DFT results

## In3Sn (Pm-3m)
GGA-PBEsol results
remark: doubtful
density of states within about 0.2 eV of the Fermi level: 0.434 states/eV per atom

## delafossite YCuO2 (R-3m), +2% uniaxial strain along [11-20], other dimensions held
r²SCAN results
static permittivity: 10.8

## Zn3SSe2 (P3m1)
M06-SX results
computed band gap: 2.68 eV

## Zr8AgAuIn2 (C2/m), (001) in-plane biaxial strain of +1%
HSE results
remark: doubtful
energy relative to the unstrained cell: 1.988 meV/atom

## ordered GaP0.25As0.75 (P-43m)
HSE results
computed smallest direct gap: 1.652 eV
observed: GaP0.25As0.75 (alloy, F-43m): band gap = 1.72 eV (film, photoluminescence)

## Li4Zn4AsP3 (Cm)
GGA-PBEsol results
hole mass (harmonic mean over directions): 0.223 m_e
shear modulus (Hill average): 44.98 GPa
Young's modulus (Hill average): 111.0 GPa
highest zone-centre vibration of the computed cell: 350.8 cm⁻¹
energy of mixing from LiZnAs and LiZnP in the P63mc structure: 3.226 meV/atom
Poisson's ratio (Hill average): 0.233

## KTlSeS (Ima2)
MS-B86bl results
mean electron mass: 0.33 m_e

## LaInF6 (Fm-3m)
PET-MAD-S 1.6 (machine-learned potential) results
lowest optical phonon at the zone centre (negative if imaginary): -40.34 cm⁻¹

## CsRbV2N4 (F-43m)
HSE results
computed smallest direct gap: 1.320 eV

## Cr3MnAl2 (P4mm)
HSE results
energy of formation: 0.64 eV/atom

## BaHfSb2O8 (C2/m)
r²SCAN+D3(BJ) results
mean electronic relative permittivity: 3.324
long-wavelength refractive index (mean over directions): 1.823

## CuInSn (P42/mmc)
WC results
volume: 21.5 Å³/atom

## chalcopyrite AgAlSe2, +2% [001] uniaxial strain, lateral dimensions fixed
HLE16 results
mean electronic relative permittivity: 4.870
long-wavelength refractive index (mean over directions): 2.207
observed: unstrained AgAlSe2 (chalcopyrite, I-42d): refractive index = 2.47

## Nb5Al (Cmmm)
r²SCAN+D3(BJ)-ATM results
density of states within about 0.2 eV of the Fermi level: 0.845 states/eV per atom

## Ca5VO6 (C2/m), +2% [010] uniaxial strain
r²SCAN+D3(BJ) results
remark: not the ground state
computed band gap: 1.40 eV

## La2NiZn (Amm2)
HSE results
volume: 26.2 Å³/atom